Formula & Symmetry & System & Functional & Remark & Result & experimental value \\
\hline
HgSrAsH & No. 156 & - & LDA & - & softest optical mode frequency at q = 0 (negative if unstable) 91.79 1/cm & - \\
LaTeF & No. 194 & - & PBEsol & - & softest optical mode frequency at q = 0 (negative if unstable) 77.01 1/cm & - \\
MgCdZn2Te4 & I-42m & - & PET-MAD-S 1.6+D3(BJ) (machine-learned potential) & - & softest optical mode frequency at q = 0 (negative if unstable) 50.21 1/cm; mean phonon thermal conductivity κ$_{ph}$ at a temperature of 300 K 7.718 W m-1 K-1; basal-plane (⊥ c) lattice thermal conductivity at T = 300 K 8.081 W m-1 K-1; lattice thermal conductivity κ$_{L}$ along c at 300 K 6.992 W m-1 K-1; isotropic average of the lattice thermal conductivity tensor at 300 K in the absence of isotopic disorder 7.942 W m-1 K-1 & - \\
Cu$_{2}$MgGeSe$_{4}$ & No. 121 & - & HISS & - & calculated band gap 1.86 eV & - \\
Co-Ir-Ag compound CoIrAg & No. 107 & - & LDA & doubtful & atomic volume 13.3 Å³ per atom & - \\
RuAsP & Pmn21 & - & PBEsol & - & calculated band gap 0.47 eV & RuAsP (phase not stated): optical gap = 0.8 eV (298 K, approximate, sintered powder, diffuse reflectance) \\
AlScO3 & P21/m & - & HSE06 & - & calculated band gap 6.28 eV & - \\
SnPbScI$_{7}$ (tin lead scandium iodide) & No. 8 & - & PBEsol & - & compression modulus 13 GPa & - \\
CdZn$_{3}$Mg$_{2}$Se$_{4}$Te$_{2}$ & No. 1 & - & HSE06 & - & calculated smallest valence-to-conduction band gap at the same k-point 2.315 eV & - \\
Zn$_{4}$SSe$_{2}$Te & No. 25 & +3.6% shear, axes [100] and [010] & HSE06 & without LO-TO splitting & ω$_{max}$(Γ) 288 1/cm & - \\
Ba$_{3}$SrCaO$_{5}$ (barium strontium calcium oxide) & No. 8 & - & HSE06 & doubtful & hole effective mass (harmonic mean over directions) 0.952 mₑ & - \\
RbLaTl2I6 & R3 & - & SevenNet-0 (machine-learned potential) & without LO-TO splitting & ω$_{max}$(Γ) 109 1/cm & - \\
Cs$_{2}$ScAlTe$_{4}$ (cesium scandium aluminum telluride) & No. 5 & - & PBEsol & - & E$_{f}$ -0.99 eV per atom & - \\
ZrTiVS$_{6}$ (zirconium titanium vanadium sulfide) & No. 156 & - & PBEsol & doubtful: it includes the strain energy of another functional's geometry & E$_{f}$ -1.29 eV per atom & - \\
4H-Ag & - & uniaxially strained by -1.2% along [11$\bar{2}$0] & r²SCAN+D3(BJ) & doubtful & energy relative to the unstrained structure 0.905 meV atom⁻¹ & - \\
Sr$_{2}$LaFeO$_{6}$ (strontium lanthanum iron oxide) & No. 225 & - & HSE06 & not the ground state; doubtful: two programs disagree under PBEsol & calculated band gap 2.34 eV & - \\
Zr-Zn compound ZrZn$_{5}$ & No. 65 & - & r²SCAN-L & - & D(E) averaged from about 0.2 eV below to about 0.2 eV above E$_{F}$ 0.379 states/eV per atom & - \\
La$_{4}$Se$_{3}$O$_{4}$ & No. 38 & - & r2SCAN & - & cell parameter a 8.551 angstrom; lattice parameter b 4.111 angstrom; c 13.25 angstrom; crystal density 6.106 g/cm³; mean nearest-neighbor separation 2.475 angstrom; shortest O–neighbor distance in the first coordination shell 2.356 angstrom & a = 8.59, b = 4.101, c = 13.232 Å (diffraction, on the paper's own axes), density = 6.19 g/cm³ (single crystal, directly measured density) \\
Hf-Pt-Au compound HfPt$_{2}$Au & No. 139 & (001)-plane biaxial strain: +1%, cell clamped out of plane & r2SCAN & - & D(E) averaged from about 0.2 eV below to about 0.2 eV above E$_{F}$ 0.276 states/eV per atom; average Fermi velocity 7.127 10⁵ m/s; energy relative to the unstrained structure 4.729 meV atom⁻¹; average in-plane stress (σ$_{xx}$ + σ$_{yy}$)/2 (tensile > 0) 4.495 GPa & - \\
TiNb5 & C2/m & - & PET-OMat-S (machine-learned potential) & - & atomic volume 18.1 Å³ per atom & - \\
WPdSi2 & P4/mmm & - & PET-OMAD-S (machine-learned potential) & - & atomic volume 13.8 Å³ per atom & - \\
rock-salt InN & - & uniaxially strained by +1% along [111] & HISS & - & atomic volume 12.3 Å³ per atom & unstrained InN (P63mc): volume = 15.39 Å³/atom (diffraction) \\
Ti-Ir compound TiIr & No. 63 & - & PET-OMat-S (machine-learned potential) & - & atomic volume 15.1 Å³ per atom & TiIr (P4/mmm): volume = 15.21 Å³/atom (diffraction) \\
Pb$_{6}$STe$_{5}$ & No. 12 & - & PBEsol & - & atomic volume 32.0 Å³ per atom & - \\